Simulation summary

Calculations on MgCd2O3 in P-3m1, trigonal with PET-OMAD-S (machine-learned potential) yield a volume of 12 Å³/atom.
As measured, unstrained Cu2ZnGeSe4 (I-42m) has a volume of 21.73 Å³/atom (diffraction). With HSE, we obtain for stannite Cu2ZnGeSe4 in I-42m, tetragonal (uniaxially strained by -3.6% along [100]) a volume of 22 Å³/atom.
Calculations on AlW4 in I4/m, tetragonal with MACE-MPA-0 (machine-learned potential) yield a volume of 16 Å³/atom.
With rVV10, we obtain for ordered Hf0.2Ti0.8S2 in C2/m, monoclinic ((001) in-plane biaxial strain of -0.8%) a volume of 20 Å³/atom.
Calculations on Zn3Al in I4/mmm, tetragonal with PET-OMat-S (machine-learned potential) yield a volume of 15 Å³/atom.
With PET-OMat-S (machine-learned potential), we obtain for YIrH6 in R-3m, rhombohedral a volume of 8 Å³/atom.
Calculations on LiIBr2 in P63/mmc, hexagonal (uniaxially strained by +2% along [1-100]) with GGA-PBEsol yield a volume of 31 Å³/atom.
With HSE, we obtain for In3AlNSb3 in Cm, monoclinic a volume of 25 Å³/atom.
Calculations on PtAg in Fddd with r²SCAN+D3(BJ) yield a volume of 16 Å³/atom.
Calculations on RbAuC2 in P42/mmc, tetragonal with AM05 yield a volume of 28 Å³/atom.
With r²SCAN, we obtain for PbCdSn2Te4 in P2/m, monoclinic (uniaxially strained by -2.4% along [001]) a volume of 32 Å³/atom.
Calculations on ZrSi2O6 in P-31m with OFR2 yield a volume of 9 Å³/atom.